Calculated properties

At the DFT (PBEsol) level, Al3As2Sb [P3m1] (remark: without LO-TO splitting) shows a highest zone-center phonon frequency of 367 cm-1.
According to rVV10, silicon tetrachloride [C2/c] (at 3 GPa) (remark: without LO-TO splitting) has a highest zone-center phonon frequency of 602 cm-1.
According to MACE-MPA-0 (machine-learned potential), the Mg-Al-In compound MgAlIn2 [I-4m2] has a lowest optical phonon at the zone centre (negative if imaginary) of 73.87 cm⁻¹.
At the vdW-DF2 level, CdSe3TeZn3 [R3m] (remark: without LO-TO splitting) shows a highest zone-center phonon frequency of 177 cm-1.
According to HSE06+D3, SSeSi [C2/m] (-4.5% biaxial strain in the (001) plane, other dimensions held) has a theoretical smallest direct gap of 3.625 eV, an energy relative to the unstrained cell of 24.47 meV/atom and a mean in-plane stress, positive in tension of -3.289 GPa.
At the HISS+SOC level, GaIn3S3Se [Pm] shows a bulk modulus of 21 GPa.
At the optB86b-vdW level, AsIn2P [R-3m] (remark: doubtful: it includes the strain energy of another functional's geometry) shows a formation energy of -0.1 eV/atom.
At the HSE06 hybrid DFT level, the tungsten niobium carbide W3NbC4 [Amm2] shows a density of states within about 0.2 eV of the Fermi level of 0.309 states/eV per atom.
According to PET-OMAD-S+D3(BJ) (machine-learned potential), the cesium potassium sodium telluride CsKNa2Te2 [P4mm] has a lowest optical phonon at the zone centre (negative if imaginary) of 52.69 cm⁻¹, a mean lattice thermal conductivity at 300 K of 1.057 W/(m K), a lattice thermal conductivity across the c axis at 300 K of 1.241 W/(m K), a lattice thermal conductivity along the c axis at 300 K of 0.687 W/(m K) and a mean lattice thermal conductivity at 300 K with a single isotope of each element of 1.060 W/(m K).
According to SOGGA, the palladium tungsten selenide Pd3WSe5 [R3] has a volume of 18 Å³/atom.
At the r2SCAN+SOC level, Ir2RhAg [Pmm2] shows a volume of 15 Å³/atom.
According to MACE-MPA-0 (machine-learned potential), the barium chromium niobium oxide Ba2CrNbO6 [Fm-3m] (remark: not the ground state) has a shear modulus (Hill average) of 83.51 GPa, a Young's modulus (Hill average) of 211.3 GPa, an elastic constant C11 of 249.8 GPa, an elastic constant C12 of 100.3 GPa, an elastic constant C44 of 89.92 GPa and a Poisson's ratio (Hill average) of 0.265.
At the HSE06 hybrid DFT level, the copper bismuth fluoride CuBi2F8 [C2/m] shows a formation energy of -2.3 eV/atom.
According to AFQMC, strontium indium sulfide [I422] has a cohesive energy of 3.935 eV/atom.
At the PBEsol+D3(BJ) level, the gallium aluminum antimonide Ga3AlSb4 [Amm2] (remark: doubtful: it includes the strain energy of another functional's geometry) shows a formation energy of -0.1 eV/atom.
At the r2SCAN meta-GGA level, CGa2O [P-4m2] shows a volume of 12 Å³/atom.
According to HSE12, the strontium gold copper germanide SrAuCuGe2 [I-4m2] (+1.5% biaxial strain in the (001) plane) has a volume of 20 Å³/atom.
As measured, unstrained GeO2 (rutile, P42/mnm) has a band gap of 4.68 eV (10 K, optical absorption). At the HSE06 hybrid DFT level, tetragonal germania (+3% shear strain between [001] and [110]) shows a theoretical band gap of 3.8 eV.
At the PBEsol+D3(BJ)-ATM level, K4SeTe [P4/mmm] shows a bulk modulus of 18 GPa.
According to DFT (PBEsol), the Ir-Ni-Cu-Al compound Ir2NiCuAl4 [Cmmm] has an elastic Debye temperature of 431.0 K.
According to SevenNet-0 (machine-learned potential), the sodium tantalum niobium oxide Na2TaNb5O16 [P1] has a lowest optical phonon at the zone centre (negative if imaginary) of 64.07 cm⁻¹.
According to DFT-LDA, the ruthenium tungsten oxide RuWO5 [I4mm] has a density of states within about 0.2 eV of the Fermi level of 0.714 states/eV per atom and a largest spin moment on one atom of 0.000 μB.
At the DFT (PBEsol) level, Sr3Se2Te [P-3m1] shows an elastic constant C13 of 29.12 GPa, an elastic constant C33 of 66.83 GPa, an elastic constant C44 of 34.89 GPa, a Poisson's ratio (Hill average) of 0.239, a longitudinal speed of sound in a polycrystal of 4.015 km/s and a transverse speed of sound in a polycrystal of 2.353 km/s.
At the r2SCAN meta-GGA level, the barium strontium calcium oxide BaSr3CaO5 [Cm] shows a highest zone-centre vibration of the computed cell of 434.8 cm⁻¹ and an energy of mixing from BaSr4O5 and BaCa4O5 in the C2/m structure of 11.63 meV/atom.